Formula; Symmetry; Case; Method; Remark; Result; experiment
orthorhombic TiCdO₃; Pnma; -; DFT (LDA); doubtful: it includes the strain energy of another functional's geometry; energy per atom referenced to the Imma structure -12.23 meV per atom; -
AlB5N6; P-62m; -; rev-vdW-DF2; doubtful; electron effective mass m* 1.00 m0; -
SnSi₂CGe₂; P3m1; -; PET-MAD-S 1.6+D3(BJ) (machine-learned potential); -; K_0 89 GPa; -
GaScInN₃ (gallium scandium indium nitride); Imm2; -; PET-OMAD-S (machine-learned potential); without LO-TO splitting; highest phonon wavenumber at q = 0 (without LO–TO splitting) 568 cm-1; -
cubic K₂TeCl₆; -; -; DFT (LDA); -; calculated minimum vertical band gap 2.597 eV; -
ScB₇N₈; Cm; +3% [010] uniaxial strain, lateral dimensions fixed; DFT (LDA); -; electron effective mass m* 1.10 m0; -
Ta₃VW₂N₆ (tantalum vanadium tungsten nitride); Pmm2; (001) biaxial strain, ε = -1.5%; DFT-r2SCAN; -; atomic volume 10.1 A^3/atom; -
ZrWAlC; P-6m2; at 8 GPa; PET-OMat-S (machine-learned potential); -; atomic volume 14.4 A^3/atom; -
L11 PtCo; R-3m; alternating spin-up and spin-down (11-20) planes; DFT-PBEsol; -; magnetic moment per atom 0.00 μ_B/atom; PtCo (CuAu type, P4/mmm): saturation moment per atom = 1 μB (0 K, ordered state)
rutile (TiO₂); -; under an applied pressure of 5 GPa; GFN1-xTB (tight binding); -; atomic volume 9.0 A^3/atom; TiO2 (P42/mnm) at ambient pressure: volume = 10.41 Å³/atom (diffraction)
AlB2-type YB₂; -; (0001) plane strained biaxially by +2%, remaining dimensions unchanged; PET-MAD-S 1.6 (machine-learned potential); -; frequency of the lowest Γ-point optical mode (negative values denote imaginary frequencies) 319.6 cm-1; -
HfSnSeS3; -; sheet, +2% uniaxial strain along a shortest lattice vector; DFT-PBE; -; electron affinity (EA) 6.40 eV; -
ZrHf₂SiO₈; Cm; -; DFT-PBE; -; "cell length a 15.77 angstrom; cell parameter along the b axis 3.213 angstrom; cell parameter along the c axis 6.173 angstrom; density ρ 6.416 g/cm3; average nearest-neighbour interatomic distance 1.895 angstrom; interaxial angle β in the conventional cell 91.40 °"; -
Sc-Mn-Co compound ScMnCo; Imma; -; DFT-PBE; not the ground state; magnetic moment per atom 0.40 μ_B/atom; -
AlInBN₃; P3m1; -; PET-OMat-S (machine-learned potential); without LO-TO splitting; highest phonon wavenumber at q = 0 (without LO–TO splitting) 1191 cm-1; -
Sn4Se5S3; Cm; +1% uniaxial strain along [100]; r2SCAN+D3(BJ); doubtful; harmonic average of the effective mass of holes over crystal directions 0.725 m0; -
wurtzite MgO; P63mc; +1.6% uniaxial strain along [11-20]; rigid-ion Morse (force field); -; atomic volume 12.0 A^3/atom; unstrained MgO (Fm-3m): volume = 9.34 Å³/atom (296 K, diffraction)
K₆MnO₄ (potassium manganese oxide); P6₃mc; magnetic ordering: ferromagnetic; DFT-PBEsol; -; ΔE_f -1.21 eV/atom; -
Hf-Pt-Ti compound HfPtTi; Pnma; under an applied pressure of 10 GPa; r2SCAN+D3(BJ); -; atomic volume 17.2 A^3/atom; -
AlGaBN₃; Cm; -; MACE-MPA-0 (machine-learned potential); doubtful: it includes the strain energy of another functional's geometry; ΔE_f -0.56 eV/atom; -
Zr₃PbO₄F₆; Fm-3m; (001) biaxial strain, ε = +1.5%; DFT-PBEsol; -; calculated minimum vertical band gap 3.428 eV; -
In₄C₂Ge; R3m; under an applied pressure of 3 GPa; PET-OMat-S (machine-learned potential); -; atomic volume 20.0 A^3/atom; -
In₂GaAl₃N₆ (indium gallium aluminum nitride); P31m; P31m-ordered, unlike-pair fraction 33%; PET-MAD-S 1.6+D3(BJ) (machine-learned potential); -; "shear modulus (VRH average) 93.79 GPa; polycrystalline Young's modulus (Hill) 240.9 GPa; elastic tensor component C11 320.6 GPa; elastic tensor component C12 126.7 GPa; elastic tensor component C13 103.4 GPa; elastic tensor component C33 367.1 GPa"; -
Mg3Cd3SeTe5; P3m1; +2.4% biaxial strain in the (10-10) plane; PET-MAD-S 1.6 (machine-learned potential); -; atomic volume 34.2 A^3/atom; -